Simulation summary

Formula; Symmetry; System; Theory; Volume [Å3/atom]; experiment
body-centered cubic ruthenium; -; -; BLYP; 14.9; Ru (P63/mmc): volume 13.55 Å³/atom (diffraction)
ZnS3; P-4m2; -; PBEsol; 17.3; -
SrPbHf2O6; Pmm2; -; MACE-MPA-0 (machine-learned potential); 14.4; -
ordered PbS0.5Se0.5; R-3m; -; PBEsol; 27.0; -
MgO; F-43m; -; rigid-ion Morse (force field); 12.1; MgO (Fm-3m): volume 9.28 Å³/atom (77 K, diffraction)
Pt3Cd3Ga2; Pmm2; under 8 GPa pressure; PET-MAD-S 1.6 (machine-learned potential); 16.0; -
ScNbSi2; Pmc21; -1.5% isotropic strain within the (001) plane; PBE; 16.1; -
Sr3NbRu2O9; Cmmm; +1% biaxial strain in the (001) plane; PBE; 13.0; -